With DFT-PBE, we obtain for bismuth oxyselenide (I4/mmm) (remark: of the electrons alone, at long wavelengths) a refractive index n of 3.56 and a refractive index anisotropy (Δn) of 0.502.
With B3LYP, we obtain for aragonite calcium carbonate (remark: of the electrons alone, at long wavelengths) a refractive index n of 1.62 and a refractive index anisotropy (Δn) of 0.148. Measurements on it find a refractive index of 1.632 (aragonite, at 589 nm, mean refractive index over directions) and a size of the birefringence of 0.155 (aragonite, at 589 nm).
Calculations on natisite-type Li2TiGeO5 with PBE+D3 (remark: of the electrons alone, at long wavelengths) yield a refractive index n of 1.94 and a refractive index anisotropy (Δn) of 0.0920.
With r2SCAN with independent particles and HSE06's gap, at long wavelengths, we obtain for wurtzite gallium(III) nitride (r2SCAN-optimized structure) a refractive index n of 2.22 and a refractive index anisotropy (Δn) of 0.0259. In the lab, GaN (P63mc) shows a refractive index of 2.3 (wurtzite, infrared).
Calculations on zinc-blende copper iodide with DFT (LDA) (remark: of the electrons alone, at long wavelengths) yield a refractive index n of 2.61 and a refractive index anisotropy (Δn) of 0.000. When CuI (F-43m) is measured, the refractive index is 2.346 (at 589 nm, 298 K).
Calculations on strontiofluorite (strontium fluoride) (structure relaxed with r2SCAN+rVV10) with DFT (r2SCAN) (remark: of the electrons alone, at long wavelengths) yield a refractive index n of 1.47 and a refractive index anisotropy (Δn) of 0.000. Experiment gives it a refractive index of 1.43 (single crystal, at 1064 nm).
Calculations on chalcopyrite-type ZGP with r2SCAN0 (remark: of the electrons alone, at long wavelengths) yield a refractive index n of 3.00 and a refractive index anisotropy (Δn) of 0.0297. In experiments on ZnGeP2 (I-42d), the refractive index is 3.09 (chalcopyrite) and the size of the birefringence is 0.0397 (single crystal, long-infrared value).
Calculations on CsCl-type thallium(I) chloride with PBE0 (remark: of the electrons alone, at long wavelengths) yield a refractive index n of 2.14 and a refractive index anisotropy (Δn) of 0.000. When it is measured, the refractive index is 2.198 (at 750 nm).
Calculations on zinc-blende cuprous chloride (F-43m) (r2SCAN-optimized structure) with r2SCAN with independent particles and r2SCAN's gap (remark: at long wavelengths) yield a refractive index n of 2.17 and a refractive index anisotropy (Δn) of 0.000. When it is measured, the refractive index is 1.92 (at 5000 nm).
Calculations on ZnCr2O4 (Fd-3m) with RPBE (remark: of the electrons alone, at long wavelengths) yield a refractive index n of 2.42 and a refractive index anisotropy (Δn) of 0.000.
Calculations on Sr5Nb4O15 (P-3c1) with B3LYP (remark: of the electrons alone, at long wavelengths) yield a refractive index n of 2.05 and a refractive index anisotropy (Δn) of 0.131.
Calculations on strontium nitrate (Pa-3) with DFT-PBE (remark: of the electrons alone, at long wavelengths) yield a refractive index n of 1.58 and a refractive index anisotropy (Δn) of 0.000. Measurements on it find a refractive index of 1.5665 (cubic, at 589 nm).
With r2SCAN+U with independent particles and HSE06's gap, at long wavelengths, we obtain for rutile manganese difluoride (geometry optimized at the r²SCAN+U level) a refractive index n of 1.50 and a refractive index anisotropy (Δn) of 0.0215. When it is measured, the refractive index is 1.476 (rutile, single crystal) and the size of the birefringence is 0.029 (at 632 nm).
With r2SCANh, we obtain for zinc-blende gallium(III) phosphide (F-43m) (remark: of the electrons alone, at long wavelengths) a refractive index n of 2.98 and a refractive index anisotropy (Δn) of 0.000. When it is measured, the refractive index is 3.45 (zincblende, 298 K).
Calculations on X2-YSO (r2SCAN-optimized structure) with r2SCAN with independent particles and G0W0's gap, at long wavelengths yield a refractive index n of 1.74 and a refractive index anisotropy (Δn) of 0.0214. In experiments on it, the refractive index is 1.8 (monoclinic C, single crystal).
With B3LYP, we obtain for β-gallium(II) sulfide (remark: it relaxed far from the starting structure; of the electrons alone, at long wavelengths) a refractive index n of 1.95 and a refractive index anisotropy (Δn) of 0.647. As measured, it has a refractive index of 2.715 (at 633 nm).
With revPBE, we obtain for CsCl-type CsI (Pm-3m) (remark: of the electrons alone, at long wavelengths) a refractive index n of 1.71 and a refractive index anisotropy (Δn) of 0.000. When it is measured, the refractive index is 1.7572 (at 1000 nm, 293 K).
Calculations on barium tetratitanate (Pmmn) with DFT (r2SCAN) (remark: of the electrons alone, at long wavelengths) yield a refractive index n of 2.28 and a refractive index anisotropy (Δn) of 0.0698. As measured, BaTi4O9 (Pmmn) has a refractive index of 2.44 (orthorhombic, at 589 nm, greatest principal value).
With HSEsol, we obtain for scheelite-type europium(II) tungstate (remark: of the electrons alone, at long wavelengths) a refractive index n of 2.00 and a refractive index anisotropy (Δn) of 0.0201.
With B3LYP, we obtain for CaTa4O11 (P6322) (remark: of the electrons alone, at long wavelengths) a refractive index n of 2.11 and a refractive index anisotropy (Δn) of 0.0489.
With DFT-PBEsol, we obtain for cubic diamond (carbon) (remark: of the electrons alone, at long wavelengths) a refractive index n of 2.42 and a refractive index anisotropy (Δn) of 0.000. Experimentally, it has a refractive index of 2.418 (at 589 nm). Experimentally, C (graphite, P63/mmc) has a size of the birefringence of 0.5 (single crystal).
With revPBE, we obtain for paraelectric antimony sulfide iodide (Pnma) (remark: it relaxed far from the starting structure; of the electrons alone, at long wavelengths) a refractive index n of 2.10 and a refractive index anisotropy (Δn) of 1.23. In the lab, SbSI (phase not stated) shows a refractive index of 3.8 (single crystal, greatest principal value, typical value).
With DFT (LDA), we obtain for NaBa4Sb3O12 (Im-3m) (remark: of the electrons alone, at long wavelengths) a refractive index n of 2.09 and a refractive index anisotropy (Δn) of 0.000.
With r2SCAN with independent particles and G0W0's gap, at long wavelengths, we obtain for B3 aluminum arsenide (r2SCAN-optimized structure) a refractive index n of 2.77 and a refractive index anisotropy (Δn) of 0.000. Measurements on it find a refractive index of 3.2 (zincblende, 298 K).